Calculated properties

With PBEsol, we obtain for WMoC (P2_12_12) a formation energy from the elements of -0.16 eV per atom.
Calculations on CdAs (Pbca) with SevenNet-l3i5+D3(BJ) (machine-learned potential) yield a formation energy from the elements of -0.06 eV per atom.
With r2SCAN, we obtain for β-Si3N4 (P63/m) (remark: doubtful: it includes the strain energy of another functional's geometry) a formation energy from the elements of -1.33 eV per atom. In experiments on it, the formation enthalpy is -828 kJ/mol, or -1.226 eV/atom (powder, 298.15 K, fluorine combustion calorimetry).
Calculations on GaAlPSb (P3m1) with r2SCAN (remark: doubtful: it includes the strain energy of another functional's geometry) yield a formation energy from the elements of -0.31 eV per atom.
Calculations on a 2D sheet of NbSSe (R3m) (layer count 1) with MS2 (remark: doubtful: it includes the strain energy of another functional's geometry) yield a formation energy from the elements of -1.01 eV per atom.
With PET-OMat-S (machine-learned potential), we obtain for ZnCuCo4S8 (F-43m) a formation energy from the elements of -0.47 eV per atom.
With revPBE, we obtain for In5GaPAs5 (Cm) (remark: doubtful: it includes the strain energy of another functional's geometry) a formation energy from the elements of -0.26 eV per atom.
With PET-OMat-S (machine-learned potential), we obtain for LiFe6Ge4 (R-3m) (remark: not the ground state) a formation energy from the elements of -0.16 eV per atom.
Calculations on SnTiO4 (Pmn2_1) with MACE-MPA-0 (machine-learned potential) yield a formation energy from the elements of -2.48 eV per atom.
Calculations on In3GaTe2Se2 (C2) with r2SCAN yield a formation energy from the elements of -0.47 eV per atom.
Calculations on Ge5Si (I-4m2) with LDA (remark: doubtful: it includes the strain energy of another functional's geometry) yield a formation energy from the elements of 0.03 eV per atom.
Calculations on Cd2ZnS2Se (I-4m2) with WC (remark: doubtful: it includes the strain energy of another functional's geometry) yield a formation energy from the elements of -0.65 eV per atom.
Calculations on antifluorite Rb2Se (Fm-3m) with PBE yield a formation energy from the elements of -1.07 eV per atom.
With PET-OMAD-S (machine-learned potential), we obtain for ordered GaP0.5As0.5 (Pmn2_1) a formation energy from the elements of -0.35 eV per atom.
Calculations on ordered Ta0.5Nb0.5 (Pm-3m) with LDA (remark: doubtful: it includes the strain energy of another functional's geometry) yield a formation energy from the elements of 0.01 eV per atom.
Calculations on In4ScAlAs5N (P3m1) with PET-MAD-S 1.6 (machine-learned potential) yield a formation energy from the elements of -0.43 eV per atom.
Calculations on VW2Ge6 (C2/m) with MACE-MPA-0 (machine-learned potential) yield a formation energy from the elements of -0.05 eV per atom.
With r2SCAN, we obtain for MgCd3Zn2O6 (P3m1) a formation energy from the elements of -1.58 eV per atom.
Calculations on BiSbTe3 (P2/m) with LDA (remark: doubtful: it includes the strain energy of another functional's geometry) yield a formation energy from the elements of -0.14 eV per atom.
Calculations on Ta2Nb4O15 (Cm) with r2SCAN yield a formation energy from the elements of -2.95 eV per atom.
Calculations on HfPbSi4N8 (P1) with PBEsol (remark: doubtful: it includes the strain energy of another functional's geometry) yield a formation energy from the elements of -0.74 eV per atom.
With LDA, we obtain for Nb2W2Mo (I4/mmm) a formation energy from the elements of -0.10 eV per atom.
Calculations on PbSnSeTe (R3m) with PBEsol yield a formation energy from the elements of -0.40 eV per atom.
With PBE, we obtain for In5AlN4P2 (Cm) a formation energy from the elements of -0.06 eV per atom.